Ge2N4Sn [Fd-3m, #227], neutral tin vacancy, simulation box of 28 atoms by r2SCAN → theoretical maximum gap around the Fermi energy 0.922 eV, theoretical highest occupied to lowest unoccupied eigenvalue gap 0.922 eV
Al2AsP [R3, #146], germanium-for-aluminum substitution (site 3 of 4), substituted fraction x = 1/16 by LDA → theoretical maximum gap around the Fermi energy 0.452 eV, theoretical highest occupied to lowest unoccupied eigenvalue gap 0.000 eV
Ba2MnS3 [Pnma] by HISS (remark: not the ground state) → theoretical maximum gap around the Fermi energy 3.011 eV, theoretical highest occupied to lowest unoccupied eigenvalue gap 3.011 eV, max. atomic spin moment m_s 4.482 μ_B [experimental value: ordered moment = 3.38 μB (orthorhombic Pnma, single crystal, for Mn, 4 K, single-crystal neutron diffraction)]
Ga3Al2BAs6 [C2], Si substituting for B, 25% Si by r2SCAN+rVV10 → theoretical maximum gap around the Fermi energy 1.330 eV, theoretical highest occupied to lowest unoccupied eigenvalue gap 0.000 eV
MnO4Ti [Cccm, #66], neutral manganese vacancy, simulation box of 36 atoms by HSE06 → theoretical maximum gap around the Fermi energy 1.672 eV, theoretical highest occupied to lowest unoccupied eigenvalue gap 0.832 eV, net spin magnetic moment per cell 11 μ_B, max. atomic spin moment m_s 2.715 μ_B
Mg2O7SrTi2 [Imm2, #44], neutral strontium self-interstitial, simulation box of 24 atoms by r2SCAN+D3(BJ) (remark: doubtful: the moment doesn't fit the electron count, so bands are partly filled on this k-mesh) → theoretical maximum gap around the Fermi energy 2.133 eV, theoretical highest occupied to lowest unoccupied eigenvalue gap 0.000 eV
MgPbSSe [P2/m, #10], neutral magnesium antisite on the lead site (next to 2 S and 4 Se), simulation box of 32 atoms by WC → theoretical maximum gap around the Fermi energy 0.940 eV, theoretical highest occupied to lowest unoccupied eigenvalue gap 0.940 eV
Cd4SSe3 [Amm2] by HSE12 → theoretical maximum gap around the Fermi energy 1.880 eV, theoretical highest occupied to lowest unoccupied eigenvalue gap 1.880 eV